Calculated properties

HfZrC2 (P4/mmm), (110) surface, 4.7 Å film | PBEsol | work function: 3.12 eV
InAs (Imm2), neutral vacant In site, under +2.25% of biaxial strain in the (110) plane, 32-atom cell, As-rich | PBE+D4 (remark: doubtful: it includes the strain energy of another functional's geometry) | defect formation energy: 3.12 eV
GaTe (R3m), nanosheet, 3 layers | HSE06@PBE | calculated smallest direct gap: 1.506 eV [measured: GaTe (P63/mmc): smallest direct gap 1.45 eV (film, optical transmission)]
RuSeTe (Pmn2_1), neutral Se-on-Ru antisite, 24-atom cell, from the pure elements | PBE | defect formation energy: 3.07 eV
NiAl (C2/m), (100) surface, 10.7 Å film | r²SCAN | work function: 4.54 eV [measured: NiAl (CsCl structure (B2), Pm-3m): work function 4.81 eV ((110) face, photoemission low-energy cutoff)]
HfSnS2Se2 (P3m1), Sb substituting for S (next to 3 Hf), 1 in 8 | PET-OMAD-S+D3(BJ) (machine-learned potential) | substitution energy: 2.97 eV
ScAlN2 (P-6m2), (11-20) surface, 5.2 Å film | LDA | electron affinity: 2.86 eV
AlTaO4 (Cmmm), Zn atom occupying an Al lattice site, 1 in 4 | r²SCAN | substitution energy: 6.05 eV
BeZn3S3Se (P3m1), (11-20) surface, 3.7 Å film | PET-OMat-S (machine-learned potential) | surface energy: 0.21 J/m²
GeSi7 (P-43m) | PBEsol | lattice constant a: 5.468 Å
Ca3In2As4 (Pnnm), neutral vacant As site (7-fold site), 36-atom cell, from the pure elements | PET-OMat-S (machine-learned potential) | defect formation energy: 1.73 eV
Mg2Cd2SeTe3 (Pmmm), neutral vacant Se site, 32-atom cell | r2SCAN+D3(BJ)-ATM | density of states within about 0.4 eV of the Fermi level: 0.103 states/eV per atom
BaCd2P2 (P-3m1), (10-11) surface, 6.9 Å film | r²SCAN | calculated smallest direct gap: 1.491 eV [measured: bulk BaCd2P2 (P-3m1): band gap 1.51 eV (extrapolated with Varshni's formula, for 0 K, by photoluminescence)]
Bi3SbTe6 (R3m), Ge atom occupying a Bi lattice site (site 2 of 3), 1 in 12 | r2SCAN+rVV10+SOC (remark: doubtful: it includes the strain energy of another functional's geometry) | substitution energy: 0.55 eV
CdHg2Zn3Se6 (Cm), (010) surface, 12.7 Å film | PBE | electron affinity: 4.65 eV
Ge5Si3C2 (Cm), (010) surface, 3.7 Å film | LDA | electron affinity: 4.36 eV
AlGa3O6 (Cm) | PBEsol | density: 5.389 g/cm³ | mean distance to the nearest neighbour: 1.857 Å | lattice constant a: 12.15 Å | lattice constant b: 3.006 Å | lattice constant c: 5.775 Å | β of the conventional cell: 104.0 °
Pd7Ga3 (C2/m) | vdW-DF | density of states within about 0.2 eV of the Fermi level: 0.284 states/eV per atom
Ti2CuAl (Pmmm), (110) surface, 6.9 Å film | WC (remark: doubtful: it includes the strain energy of another functional's geometry) | surface energy: 1.90 J/m²
Ge3Si (R-3m), neutral vacant Ge site (site 3 of 3), 32-atom cell, Si-rich | PBEsol | defect formation energy: 2.16 eV
AgO (P2_1/c) | revTPSS (remark: doubtful: the gap is so narrow that the bands may be crossed or inverted) | calculated smallest direct gap: 0.392 eV
HfZrVTe6 (Cm) | PBE | density of states within about 0.2 eV of the Fermi level: 0.550 states/eV per atom | spin polarisation near the Fermi level: 57.77 % | largest spin moment on one atom: 2.056 μB
MoWS4 (P-6m2), neutral Mo-on-S antisite (next to 3 Mo), under -1% of biaxial strain in the (0001) plane, 24-atom cell | rev-vdW-DF2 (remark: doubtful) | net spin moment of the cell: 2.001 μB | largest spin moment on one atom: 1.659 μB
Ta4SeS, Cl atom occupying a S lattice site in a sheet, 1 in 4 | PET-OMat-S (machine-learned potential) | substitution energy: 0.77 eV